## BiSbSe2I2 [Pmn2_1], -0.75% biaxial strain in the (010) plane
PET-OMat-S+D3(BJ) (machine-learned potential) results
atomic volume: 31.0 Å^3/atom

## Ni2Ge (dinickel germanide) [Pnma], +1% biaxial strain in the (100) plane
PET-MAD-S 1.6 (machine-learned potential) results
atomic volume: 11.6 Å^3/atom

## CaCd2ZnO4 [P1]
PBE results
atomic volume: 16.0 Å^3/atom

## PbHgSTe [Pmm2]
PET-OMAD-S (machine-learned potential) results
atomic volume: 29.4 Å^3/atom

## FeCoSeTe [Pmm2], -0.75% biaxial strain in the (001) plane
rev-vdW-DF2 results
atomic volume: 19.4 Å^3/atom

## Cr2AgTe4 [Fd-3m], +0.5% biaxial strain in the (001) plane
PBEsol results
atomic volume: 25.7 Å^3/atom
experiment: unstrained Cr2AgTe4 (Fd-3m): volume = 26.25 Å³/atom (diffraction)

## ordered GeSe0.5Te0.5 [Cm]
SevenNet-0 (machine-learned potential) results
atomic volume: 26.8 Å^3/atom

## InSn [P6_3/mmc]
PBE results
atomic volume: 29.9 Å^3/atom

## MgSnO2 [P4mm]
PBE+D3(BJ) results
atomic volume: 17.1 Å^3/atom

## In2B3N3As2 [R3m]
rVV10 results
atomic volume: 13.5 Å^3/atom

## ZrNb2N3 [Immm], -2.4% biaxial strain in the (100) plane
PBE results
atomic volume: 10.9 Å^3/atom

## CoPd3Si4 [Pm], +2.4% biaxial strain in the (001) plane
PBEsol results
atomic volume: 14.0 Å^3/atom

## Pb3GeSn2 [I-4m2], at 3 GPa
PBEsol results
atomic volume: 33.2 Å^3/atom

## ordered Zr0.2Ti0.8N [R-3m], -0.8% biaxial strain in the (0001) plane
MACE-MPA-0 (machine-learned potential) results
atomic volume: 10.0 Å^3/atom

## InAl2Sb3 [P3m1]
PBEsol results
atomic volume: 31.0 Å^3/atom

## ScMg3 [Pm-3m]
LDA results
atomic volume: 21.5 Å^3/atom

## B2NAs [Pm]
r2SCAN results
atomic volume: 10.2 Å^3/atom

## Zr2N2O [I4/mmm]
r2SCAN results
atomic volume: 17.8 Å^3/atom

## TaPt2Te6 [C2/m], at 1.5 GPa
r2SCAN+D3(BJ) results
atomic volume: 25.8 Å^3/atom

## ZnGeN2 (zinc germanium nitride) [P3m1]
rSCAN results
atomic volume: 11.5 Å^3/atom
experiment: ZnGeN2 (Pna21): volume = 11.40 Å³/atom (diffraction)

## ordered In0.5Ga0.5N [P3m1], -1.5% biaxial strain in the (11-20) plane
PBEsol results
atomic volume: 13.2 Å^3/atom

## Li2In [Cmcm]
PW91 results
atomic volume: 18.9 Å^3/atom

## In3Na5O4 [C2/m]
PBE results
atomic volume: 18.7 Å^3/atom

## HfTiSi4 [F222], +2% uniaxial strain along [001]
MACE-MPA-0 (machine-learned potential) results
atomic volume: 15.3 Å^3/atom